DFT results

At the r²SCAN level, D024 TiPd$_3$ (P6$_3$/mmc) shows a volume per atom of 14.8 Å^3/atom. In experiments on TiPd3 (Pm-3m), the volume is 13.94 Å³/atom (diffraction).